1. beta-Bi$_{2}$Pd: PBE+D3(BJ) lowest optical phonon at the zone centre (negative if imaginary) 44.17 cm⁻¹
2. Li2 Se4 Sn1 Zn1 (I-4, tetragonal), -1% (001) biaxial strain: optB88-vdW volume 25.1 Å³ per atom [expt.: unstrained Li2 Se4 Sn1 Zn1 (Pc): volume = 24.45 Å³/atom (296 K, diffraction)]
3. 1T-VS$_{2}$, in the CrS$_{2}$ lattice: LDA (remark: doubtful) density of states within about 0.2 eV of the Fermi level 0.734 states/eV per atom, spin polarisation near the Fermi level 13.24 %
4. C1 Hf1 N5 V5 (P3m1, trigonal): MACE-MPA-0 (machine-learned potential) formation energy -0.88 eV per atom
5. ordered Hf$_{0.25}$Zr$_{0.25}$Ti$_{0.5}$O$_{2}$ (Cm, monoclinic), +2.25% [010]/[100] shear strain: r2SCAN mean distance to the nearest neighbour 1.910 Å, shortest distance from Hf to its first shell of neighbours 1.939 Å, longest distance from Hf to its first shell of neighbours 2.242 Å
6. Ag1 W3 (P2/m, monoclinic), +0.5% (001) biaxial strain: PBE longest distance from Ag to its first shell of neighbours 3.230 Å, strain normal to the (001) plane -0.625 %
7. Fe1 Ru1 Se2 Te2 (P2/m, monoclinic): PBE (remark: doubtful) shortest distance from Fe to its first shell of neighbours 2.426 Å, longest distance from Fe to its first shell of neighbours 2.525 Å
8. Ga1 S1 Se1 Tl1 (P3m1, trigonal): optB86b-vdW (remark: doubtful: the gap is so narrow that the bands may be crossed or inverted) calculated smallest direct gap 0.089 eV
9. SnSSe, sheet: PBE calculated smallest direct gap 1.151 eV
10. ordered Hf$_{0.5}$Zr$_{0.5}$TaO$_{4}$ (C222, orthorhombic): PBEsol volume 13.3 Å³ per atom
11. O4 Si1 Ti1 (Cmmm, orthorhombic): MACE-MPA-0 (machine-learned potential) bulk modulus 248 GPa
12. B2 FeAl, +1.2% (001) biaxial strain: LDA (remark: without LO-TO splitting) highest zone-center phonon frequency 362 cm⁻¹
13. Cu2 Lu1 Y1 (Fm-3m, cubic): PBEsol density 8.396 g/cm³, mean distance to the nearest neighbour 2.928 Å, lattice constant a 6.763 Å, mean distance from the Lu site to its 8 nearest neighbours 2.928 Å
14. ordered Sn$_{0.5}$Ge$_{0.5}$ (P3m1, trigonal): PBEsol formation energy 0.08 eV per atom
15. H3 Mn1 Na1 (Pm-3m, cubic): r2SCAN (remark: not the ground state) formation energy -0.15 eV per atom
16. 2H-WSe$_{2}$, under uniaxial strain of -1.2% in the [0001] direction: optB88-vdW energy relative to the unstrained cell 0.473 meV/atom, uniaxial stress, positive in tension -0.601 GPa
17. N3 Nb1 V2 (P-6, hexagonal), +2.25% (0001) biaxial strain, out-of-plane dimension fixed: r2SCAN (remark: doubtful: the average over energy may be far from the value at the Fermi level itself, and can even change the other way) density of states within about 0.2 eV of the Fermi level 0.265 states/eV per atom
18. C3 Ge3 Pb1 Si5 (Cm, monoclinic): r2SCAN formation energy 0.26 eV per atom
19. Ge1 S1 (R3m, rhombohedral): LDA shear modulus (Hill average) 42.17 GPa, Young's modulus (Hill average) 102.2 GPa, elastic constant C11 138.4 GPa, elastic constant C12 30.59 GPa, elastic constant C13 37.77 GPa
20. Mg1 O3 Zn2 (P3m1, trigonal), +3% (10-10) biaxial strain, out-of-plane dimension fixed: HSE06@PBE calculated smallest direct gap 2.772 eV [expt.: Mg1 O3 Zn2 (alloy, P63mc): band gap = 3.99 eV (film, optical transmission)]
21. Mo1 Si6 Ti1 V1 (P2, monoclinic): LDA density of states within about 0.2 eV of the Fermi level 0.396 states/eV per atom
22. ScAlSi2O7 (C2): PBEsol density 3.465 g/cm³, mean distance to the nearest neighbour 1.696 Å, lattice constant a 6.275 Å, lattice constant b 8.148 Å, lattice constant c 4.600 Å, β of the conventional cell 101.9 °
23. Hf3 Se8 Te2 V2 (P3m1, trigonal), under uniaxial strain of +0.75% in the [1-100] direction: PBE+D3(BJ) density of states within about 0.4 eV of the Fermi level 0.482 states/eV per atom, spin polarisation near the Fermi level 55.83 %, largest spin moment on one atom 1.345 μB, energy relative to the unstrained cell 0.323 meV/atom, uniaxial stress, positive in tension 0.618 GPa
24. Al2 B4 N5 P1 (Cm, monoclinic), P = 1 GPa: LDA density of states within about 0.4 eV of the Fermi level 0.088 states/eV per atom